Crystal	Space group	System	Functional	Remark	Result	experimental value
MoWN	I4̄m2, tetragonal	V_N⁰ (next to 2 Mo and 4 W), supercell size: 30 atoms	DFT (PBEsol)	-	DOS within ~0.4 eV of EF 0.570 states/eV per atom	-
β-GaInO₃	-	Liᵢ⁰, 30-site supercell, all Δμ = 0 relative to the elemental phases	DFT (r2SCAN)	-	energy of formation -0.41 eV	-
SnGe	P6₃mc, hexagonal	-	DFT (PBE)	-	bulk modulus B0 46 GPa	-
Mg₄P₂Se	P4/mmm, tetragonal	Cl_Se, 1 in every 4 substituted	DFT (r2SCAN)	-	DOS within ~0.4 eV of EF 0.307 states/eV per atom	-
In3PAsSb	Imm2	(100) surface, 8.9 Å film	PBE+D3(BJ)	doubtful: it includes the strain energy of another functional's geometry	surface energy per unit area 0.61 J m-2	-
FeSbAs	Pmn2₁, orthorhombic	(100) surface plane, 6.0 Å thick layer	DFT (PBE)	doubtful	surface energy per unit area 1.12 J m-2	-
CdPTe₃	R3̄, rhombohedral	isolated sheet, layer count 2	rev-vdW-DF2	-	E_vac − E_VBM 5.28 eV	-
Sc₄Y₃LaO₁₂	Pm, monoclinic	-	DFT-LDA	doubtful: it includes the strain energy of another functional's geometry	alloy formation enthalpy from the Pnma parent compounds LaScO₃ and YScO₃ 9.463 meV per atom	-
3R-moly disulfide	-	isolated sheet, layer count 2	DFT-LDA	-	computed Eg 1.15 eV	-
γ-InSe	R3m	sheet, 1 layer	r²SCAN+D3(BJ)	-	CBM effective mass 0.20 m0	-
MgNSe₃	R3̄, rhombohedral	-	rev-vdW-DF2	doubtful: it includes the strain energy of another functional's geometry	formation energy -0.07 eV per atom	-
Zn₃CdO₄	P3m1, trigonal	(112̄0) surface plane, 8.4 Å thick layer	DFT (PBE)	-	computed Eg 0.97 eV	Zn3CdO4 (alloy, P63mc): band gap 2.46 eV (film, near-band-edge luminescence)
Sb₂SSeTe	R3m, rhombohedral	isolated sheet, layer number N = 1	PBE+D3(BJ)	doubtful	CBM depth below vacuum 3.98 eV	-
MoWSSe₃	Cm, monoclinic	isolated sheet, layer count 2	HSE06@PBE	-	E_vac − E_VBM 5.52 eV	-
Mo₂W₃	C2/m, monoclinic	-	revPBE	-	computed Eg 0.00 eV	-
ZnMgO₂	Pmc2₁, orthorhombic	-	DFT (PBE)	-	polycrystalline shear modulus in the Voigt-Reuss-Hill approximation 44.34 GPa; VRH-averaged elastic modulus E 118.7 GPa	-
MnFeTe2	P-4m2	sheet, 1 layer	rev-vdW-DF2	-	net spin moment 0.96 μB per atom	-
Al₃Mg	Cmmm, orthorhombic	Pb_Al (next to 8 Al and 4 Mg), 1 in every 24 substituted	DFT (PBEsol)	-	substitution energy E_sub 0.65 eV	-
Al₂Ga₂InAs₅	Cm, monoclinic	(010) surface plane, 8.2 Å thick layer	PBE+D3(BJ)	-	computed direct gap Eg,dir 1.306 eV	-
1T-platinum(IV) selenide	-	at a (0001) biaxial strain of -2%	GFN1-xTB (tight binding)	-	DOS within ~0.4 eV of EF 0.434 states/eV per atom	-
beta-tungsten diphosphide	-	(010) surface plane, 11.2 Å thick layer	DFT (PBE)	-	workfunction 4.91 eV	-
SnNi₃PbS₂	R3̄m, rhombohedral	-	rev-vdW-DF2	doubtful	DOS within ~0.4 eV of EF 0.484 states/eV per atom	-
GaIn₃TeSe₃	P3m1, trigonal	Bi_Se (site 3 of 3), 1 in every 12 substituted	DFT-LDA	doubtful	total spin moment per cell 0.001 μB; highest spin moment of any atom 0.000 μB	-
Heusler AlCu₂Zr	Fm3̄m, cubic	(110) surface plane, 8.7 Å thick layer	DFT (PBE)	-	DOS within ~0.2 eV of EF 0.492 states/eV per atom	-
Hf₂Se₃S	Cm, monoclinic	isolated sheet, layer count 2	PBE+D3(BJ)	-	average nearest-neighbour interatomic distance 2.606 angstrom; vertical distance between the top and bottom atoms 9.278 angstrom; average layer spacing d_avg 6.053 angstrom	-
VMn₂SbTe₅	P3m1, trigonal	isolated sheet, layer count 2	DFT-LDA	doubtful	workfunction 5.13 eV	-
NbTaN₂	P3̄m1, trigonal	-	DFT (PBEsol)	doubtful: it includes the strain energy of another functional's geometry	formation energy -1.39 eV per atom	-
Li₅NCl₂	P2/m, monoclinic	-	DFT (PBE)	-	average distance between N and its 8 nearest neighbours 2.104 angstrom	-
Bi3SbS2Te4	Cm	(010) surface, 8.4 Å film	PBE+D4	doubtful: it includes the strain energy of another functional's geometry	surface energy per unit area 0.59 J m-2	-
TaVC₂	P4/mmm, tetragonal	N_C (next to 4 Ta and 2 V), 1 in every 16 substituted	DFT (PBEsol)	doubtful	substitution energy E_sub -1.44 eV	-
anhydrous lithium hydroxide	P4/nmm, tetragonal	isolated sheet, layer count 2	HSE06@PBE	-	CBM depth below vacuum 0.86 eV	-
B3AlP2As2	Cm	(010) surface, 5.1 Å film	HSE06+D3(BJ)	doubtful: the step to a band edge, which was taken from another method's bands, may not hold here	workfunction 5.48 eV	-